Calculated properties

Calculations on the (100) surface of SrCuSeF (P4/nmm) (4.0 Å film) with N12-SX (remark: doubtful: it includes the strain energy of another functional's geometry) yield an E$_{surf}$ of 0.51 J/m^2.
With LDA, we obtain for a neutral missing La atom (v$_{\mathrm{La}}$) in LaHCl$_2$ (P6$_3$/mmc) (32-atom cell) a calculated HOMO-LUMO gap of 0.807 eV.
Calculations on ordered ZrI$_{2.5}$Br$_{0.5}$ (Amm2) with HSE06+D3(BJ) (remark: doubtful: it includes the strain energy of another functional's geometry) yield a ΔE$_f$ of -1.48 eV atom⁻¹.
Calculations on the (010) surface of MnFeGe (Pmmn) (3.8 Å film) with HSE12s yield a highest spin moment of any atom of 4.446 Bohr magnetons.
Calculations on KMgSbBr$_6$ (P312) with r2SCAN yield a ΔE$_f$ of -1.44 eV atom⁻¹.
With PBEsol, we obtain for the (100) surface of Ti$_3$CN$_2$ (P4/nmm) (7.5 Å film) a calculated E$_{gap}$ of 0.00 eV.
Calculations on a neutral V-on-Sc antisite in ScV3B8 (P6/mmm) (48-atom cell, from the pure elements) with r2SCAN yield a formation energy E$_f$ of 1.10 eV.
Calculations on ordered Al$_{0.5}$In$_{0.5}$ (Pmma) with vdW-DF3-opt1 yield a D(E) averaged from about 0.4 eV below to about 0.4 eV above E$_F$ of 0.445 states/eV per atom.
Calculations on substitutional Se on the As site (Se$_{\mathrm{As}}$) in CoAsTe (P2$_1$3) (1 in 16) with mBJ yield a calculated maximum gap around the Fermi energy of 0.598 eV and a calculated HOMO-LUMO gap of 0.000 eV.
With HSE06, we obtain for the (010) surface of Na2HOBr (P21/m) (7.4 Å film) an E$_{surf}$ of 0.27 J/m^2.
Calculations on a (100)-oriented slab of YZnSn$_2$ (about 9 Å thick, with Ge for the outermost Sn) with SG4 yield a calculated E$_{gap}$ of 0.00 eV.
With r2SCAN, we obtain for a neutral missing Zr atom (v$_{\mathrm{Zr}}$) in ZrCuSn (P6$_3$mc) (36-atom cell) a D(E) averaged from about 0.4 eV below to about 0.4 eV above E$_F$ of 0.361 states/eV per atom.
Calculations on a neutral missing Sr atom (v$_{\mathrm{Sr}}$) (site 1 of 2) in Sr$_2$LaInTe$_4$ (P2/m) (32-atom cell, from the pure elements) with HSE06 (remark: doubtful: it includes the strain energy of another functional's geometry) yield a formation energy E$_f$ of 4.28 eV.
Calculations on Sc$_3$Pt$_2$Ag$_3$ (P$\bar{6}$2m) with r2SCAN yield a mean atomic volume of 18.9 Å³/atom.
With PBEsol, we obtain for the (100) surface of Ti2TaNb8 (C2/m) (11.6 Å film) a D(E) averaged from about 0.2 eV below to about 0.2 eV above E$_F$ of 1.446 states/eV per atom.
With MACE-MPA-0 (machine-learned potential), we obtain for the (010) surface of Sc3Co2Si4 (C2/m) (5.8 Å film) an E$_{surf}$ of 1.81 J/m^2.
Calculations on substitutional Pd on the Co site (Pd$_{\mathrm{Co}}$) (next to 4 Co and 8 Ni) in WCo$_3$Ni$_4$ (I4/mmm) (1 in 12) with r2SCAN+rVV10 yield a D(E) averaged from about 0.4 eV below to about 0.4 eV above E$_F$ of 0.821 states/eV per atom, a spin polarization ratio near the Fermi energy of -39.81 %, a total magnetization of the cell of 24.69 Bohr magnetons and a highest spin moment of any atom of 2.122 Bohr magnetons.
Calculations on As substituting for Si (site 2 of 2) in Mg2Si (P-62m) (1 in 18) with PET-OMAD-S (machine-learned potential) yield a ΔE$_{sub}$ of -1.21 eV.
Calculations on a neutral Zr-on-Fe antisite in Zr2FeAl3 (R-3m) (24-atom cell, from the pure elements) with r2SCAN yield a formation energy E$_f$ of 0.97 eV.
With LDA, we obtain for substitutional In on the Al site (In$_{\mathrm{Al}}$) in UNi$_4$Al (F$\bar{4}$3m) (1 in 4) a ΔE$_{sub}$ of 0.66 eV.
Calculations on YF$_3$ (P$\bar{3}$c1) with SevenNet-l3i5 (machine-learned potential) yield a mean atomic volume of 12.0 Å³/atom. In the lab, YF3 (Pnma) shows a volume of 11.96 Å³/atom (diffraction).
With HSE06, we obtain for a neutral missing Tl atom (v$_{\mathrm{Tl}}$) in TlGaO$_2$ (Ima2) (32-atom cell) a calculated maximum gap around the Fermi energy of 3.076 eV and a calculated HOMO-LUMO gap of 0.000 eV.
Calculations on substitutional Mg on the Li site (Mg$_{\mathrm{Li}}$) (next to 6 Cl) in ordered LiCl$_{0.75}$Br$_{0.25}$ (Pm$\bar{3}$m) (1 in 32) with PBEsol yield a total magnetization of the cell of 0.997 Bohr magnetons, a highest spin moment of any atom of 0.192 Bohr magnetons and a median of the optical transition energies of 9.091 eV.
Calculations on Ba$_4$PtAg$_2$ (P$\bar{1}$) with HSE12s yield a D(E) averaged from about 0.4 eV below to about 0.4 eV above E$_F$ of 0.547 states/eV per atom.